DFT results

Er2CuGe4O12 (space group P-1) by r2SCAN+U => volume 13.0 Å³ per atom [expt.: volume 13.07 Å³/atom (diffraction)]
RbBCl3 (space group #58) by r2SCAN+rVV10 => volume 24.2 Å³ per atom
BaPbBr4 (space group P4/mmm) by r2SCAN+rVV10 => volume 35.0 Å³ per atom
Ga9Ir2Ca (space group #191) by r²SCAN => volume 18.3 Å³ per atom
PtZn3Nd4Ba4O15 (space group #186) by r²SCAN => volume 15.1 Å³ per atom [expt.: volume 15.08 Å³/atom (diffraction)]
NiMg30BiO32 (space group #47) by r2SCAN+U => volume 9.6 Å³ per atom
V2OF5 (space group #1) by r2SCAN+U => volume 12.6 Å³ per atom
Ir3CrTi4 (space group #123) by r²SCAN => volume 14.6 Å³ per atom
UCd2Tl3Te6 (space group #12) by r2SCAN+rVV10 => volume 32.5 Å³ per atom
Au4Cs6H (space group #128) by r²SCAN => volume 40.9 Å³ per atom
Ag2InAl (space group P4/mmm) by r²SCAN => volume 18.6 Å³ per atom
HfVAl6 (space group P4/mmm) by r²SCAN => volume 15.7 Å³ per atom
Ga5Pd2Ca (space group #71) by r²SCAN => volume 18.0 Å³ per atom
Cu3Cr4P6O24 (space group #2) by r2SCAN+U => volume 10.7 Å³ per atom [expt.: volume 10.67 Å³/atom (diffraction)]
C15H12Cl2N2O3 (space group #9) by r2SCAN+rVV10 => volume 10.2 Å³ per atom
Sr2Rh12Sn7 (space group P-6) by r²SCAN => volume 18.6 Å³ per atom
Ga5InAg (space group #123) by r²SCAN => volume 19.7 Å³ per atom
HgTlNa2Cl6 (space group #146) by r2SCAN+rVV10 => volume 26.0 Å³ per atom
YZrRuIr (space group P4mm) by r²SCAN => volume 18.7 Å³ per atom
InNi4Ca (space group #216) by r²SCAN => volume 14.2 Å³ per atom
strontium orthotellurate (space group #2) by r²SCAN => volume 14.5 Å³ per atom [expt.: volume 14.36 Å³/atom (296 K, diffraction)]
Pd3PrS4 (space group #223) by r²SCAN => volume 19.2 Å³ per atom
Ba2SrFe2O6 (space group I4/mmm) by r2SCAN+U => volume 14.9 Å³ per atom
C9H10Br2O (space group #2) by r2SCAN+rVV10 => volume 10.8 Å³ per atom [expt.: volume 11.26 Å³/atom (150 K, diffraction)]
Ag3Na2KP2 (space group #166) by r²SCAN => volume 23.1 Å³ per atom
BaW(PO4)2 (space group C2/m) by r2SCAN+U => volume 14.2 Å³ per atom
RbTa3O6(SeO3)2 (space group P-3m1) by r²SCAN => volume 15.2 Å³ per atom
Zr7MgH16 (space group #225) by r²SCAN => volume 9.1 Å³ per atom
Zn2CdK2Te4 (space group #12) by r2SCAN+rVV10 => volume 31.0 Å³ per atom
MgTl6Br8 (space group #225) by r2SCAN+rVV10 => volume 37.1 Å³ per atom
Ag3Ca3SbAs2 (space group #189) by r²SCAN => volume 22.4 Å³ per atom
Sr6SbAs2I3 (space group #12) by r2SCAN+rVV10 => volume 36.7 Å³ per atom